Simulation summary

YScSi2O7 (C2) (+2.4% biaxial strain in the (001) plane) was studied in DFT (r2SCAN) (remark: doubtful: two programs disagree under PBEsol), where its hole effective mass (harmonic mean over directions) equals 2.169 m0.
Within revPBE, a sheet of VMo2S6 is found to have a vacuum work function of 5.50 eV.
VAgIn2P7 (vanadium silver indium phosphide) (P2_1/m, no. 11) was studied in DFT (PBE), where its net magnetization equals 0.00 μB per atom.
ordered Si0.5Ge0.5 (P3m1, no. 156) (ε_biax = +1.5% in the (11-20) plane) was studied in Tersoff (force field), where its mean atomic volume equals 21.7 Å^3/atom.
ordered Hf0.5Zr0.5O2 (Pc, no. 7) was studied in HSE06@PBE, where its calculated bandgap equals 5.91 eV.
the Ag-Ga-Sn compound Ag3Ga3Sn2 (Pmm2, no. 25) (P = 0.5 GPa) was studied in PET-OMat-S (machine-learned potential), where its mean atomic volume equals 20.6 Å^3/atom.
In the lab, GaMn3 (D0_22, I4/mmm) shows an ordered moment of 3.29 μB (for Mn, 2b site, total magnitude, tilted 21 deg from c-axis, neutron diffraction). cubic Heusler GaMn3 (FM state) was studied in DFT (PBEsol), where its DOS near EF (about ±0.4 eV) equals 1.326 states/eV per atom, its spin polarization near the Fermi level equals 15.28 % and its largest single-site spin moment (m_max) equals 1.177 μ_B.
Within DFT (LDA), BiBaO2Cl (Cmcm, no. 63) (+2% equibiaxial strain in (001), other strain components zero) is found to have an electron band mass of 0.84 m0.
Within PBE+D3, BaSnO2S (P4/mmm) (at 4 GPa) (remark: doubtful) is found to have a DOS near EF (about ±0.2 eV) of 0.072 states/eV per atom.
Ag3In3SnSb (Pm) was studied in DFT (PBE), where its formation energy from the elements equals 0.03 eV per atom.
SnSc2Te4 (tin scandium telluride) (R-3m, no. 166) was studied in DFT (LDA), where its formation energy from the elements equals -0.93 eV per atom.
ordered Sn0.125Si0.375Ge0.5 (Amm2, no. 38) (ε_biax = -3% in the (001) plane) was studied in DFT (LDA) (remark: without LO-TO splitting), where its highest phonon wavenumber at q = 0 (without LO–TO splitting) equals 417 cm-1.
Within MACE-MPA-0 (machine-learned potential), CdZn5O6 (cadmium zinc oxide) (P3m1, no. 156) (lattice parameters set to MgZn5O6 values) is found to have an elastic stiffness coefficient c44 of 21.84 GPa, a Hill-averaged Poisson ratio of 0.415, a speed of sound (longitudinal, polycrystalline) of 5.709 km s⁻¹, a transverse elastic wave velocity in the polycrystal of 2.173 km s⁻¹ and a Debye temperature ΘD from the average sound velocity of 317.4 K.
Measurements on In (I4/mmm) find a volume of 26.02 Å³/atom (diffraction). In (Fm-3m) was studied in DFT (PBE), where its mean atomic volume equals 27.5 Å^3/atom.
SnCdO2 (tin cadmium oxide) (P4mm, no. 99) was studied in vdW-DF2, where its calculated bandgap equals 1.20 eV.
Sn2K2AsSb (P3m1, no. 156) (-1% uniaxial deformation along [1-100]) was studied in DFT (PBE), where its avg. transverse strain εT equals 0.279 %.